Computed values

Task: estimate the DFT (r2SCAN) result for Ta6Bi2P (P-62m).
Answer: D(E) averaged from about 0.2 eV below to about 0.2 eV above EF 0.532 states/eV per atom

Q: What does hybrid DFT (HSE06) give for Mn3Fe9NiPd2 (Cm) (on the lattice of Mn3Fe9Co2Ni)?
A: The D(E) averaged from about 0.4 eV below to about 0.4 eV above EF is 0.402 states/eV per atom, the spin polarization P close to the Fermi level is -52.49 % and the maximum site-projected spin moment is 3.449 μ_B.

Task: estimate the DFT (r2SCAN) result for KWOsO6 (P312) (remark: doubtful).
Answer: effective mass of electrons 1.42 m_e

Q: What does DFT (r2SCAN) give for A15 Mo3Ge (Pm-3n)?
A: The lattice parameter a is 4.941 Å, the volumetric mass density is 9.928 g/cc, the average nearest-neighbor distance ⟨dNN⟩ is 2.543 Å, the smallest first-neighbour distance of germanium is 2.762 Å and the largest Ge–ligand distance in the first coordination shell is 2.762 Å.
Experiment gives it a = 4.933 Å (polycrystal) and a density of 9.7 g/cm³ (cubic).

Task: estimate the TPSSh result for CuNCO (P21/m).
Answer: computed direct band gap 4.042 eV

Task: estimate the DFT (r2SCAN) result for ScY2Ga2N5 (Imm2).
Answer: V/N 14.6 Å³ per atom

Task: estimate the MACE-MPA-0 (machine-learned potential) result for ordered Cd0.25Hg0.25Zn0.5S (I-42m).
Answer: bulk modulus B 59 GPa

Q: What does optB88-vdW give for MoCu2 (I4/mmm)?
A: The D(E) averaged from about 0.2 eV below to about 0.2 eV above EF is 0.670 states/eV per atom and the mean carrier speed at the Fermi energy is 5.124 10⁵ m/s.